Mg2SeS (space group No. 187) was studied in HSE06, where its calculated least direct gap equals 3.71 eV and its calculated band gap with spin-orbit coupling equals 3.47 eV.
Ta2ZrBeN4 (space group No. 10) (rich: N) was studied in r2SCAN, where its surface energy of the lowest termination of the easiest face at the N-rich limit equals 1.49 J/m² and its work function of the lowest termination of the easiest face at the N-rich limit equals 3.92 eV.
Pd4Mg (space group No. 87) was studied in r2SCAN, where its net moment equals 0.0 μB per atom.
Within r2SCAN, VCoLa2O6 (space group No. 14) is found to have a density of 6.68 g/cm³, an energy above competing phases of 37 meV/atom and a cohesive energy of 6.41 eV/atom.
Within the study of a defect (r2SCAN, against HSE06's band edges), interstitial Ru in pyrochlore Lu2Ge2O7 (space group Fd-3m) is found to have a defect's formation energy in mid-gap, under the growth that favours it of 5.68 eV and a mid-gap cost of interstitial Ru from its element of 5.68 eV.
Mo2Ga3La3O12 (space group No. 1) was studied in r2SCAN, where its net moment equals 0.0 μB per atom.
Within r2SCAN, RhIrSe3 (space group Pna21) is found to have a volume of 18 Å³ per atom.
Within r2SCAN, of the electrons alone, at long wavelengths, TaLuCa2O6 (space group No. 7) is found to have a birefringence of 0.051 and a refractive index of 1.993.
Within HSE06, Hf2ZnCaO6 (space group No. 148) is found to have a calculated band gap of 6.0 eV.
Within HSE06, Sn23Sr7Sb2O32 (space group No. 1) is found to have a volume of 19 Å³ per atom.
Within r2SCAN+rVV10, the (-311) facet of Tl4SiCS6 (space group No. 2) is found to have a surface energy of 0.2 J/m².
Within r2SCAN, the (101) facet of VO (space group No. 59) is found to have an ionization potential of 2.0 eV.
When NiSi (B31 (MnP type), Pnma) is measured, the density is 5.86 g/cm³. NiSi (space group No. 59) was studied in r2SCAN, where its density equals 6.37 g/cm³, its energy above competing phases equals 61 meV/atom, its cohesive energy equals 5.07 eV/atom and its states at Fermi level equals 0.25 per eV per atom.
ZnSr2O3 (space group No. 71) was studied in PBEsol, where its density equals 5.45 g/cm³ and its energy above competing phases equals 81 meV/atom.
Ta3C2 (space group P63mc) was studied in r2SCAN, where its bulk modulus equals 285 GPa.
HgSr7Te7 (space group No. 129) was studied in r2SCAN, where its volume equals 37 Å³ per atom.
Within r2SCAN, a neutral Ru vacancy defect (VRu) in Be2RuH6 (space group No. 12) (Ru-rich regime) is found to have a defect formation energy of 2.0 eV.
Within HSE06, Cs2Ca2(SO4)3 (space group P213) is found to have a calculated band gap of 7.6 eV.
Within r2SCAN, V4Al2O9 (space group No. 150) is found to have a density of 4.70 g/cm³, an energy above competing phases of 18 meV/atom and a cohesive energy of 6.27 eV/atom.
The (111) facet of face-centered cubic Ac was studied in r2SCAN, where its work function equals 3.0 eV.
Within r2SCAN+rVV10, K2Zn7Sn2As8 (space group P-4m2) is found to have an energy of formation of -0.3 eV per atom.
Within r2SCAN+rVV10, the (10-13) facet of AlMgB4 (space group No. 191) is found to have a surface energy of 2.5 J/m².
The (100) facet of In3OTe (space group No. 221) was studied in r2SCAN+rVV10, where its surface energy equals 0.1 J/m².
Measurements on Bi2Te3 (R-3m) find a band gap of 0.13 eV (rhombohedral tetradymite, earlier experiments). Within HSE06+D3, Bi2Te3 (space group No. 166) is found to have a calculated band gap of 0.6 eV.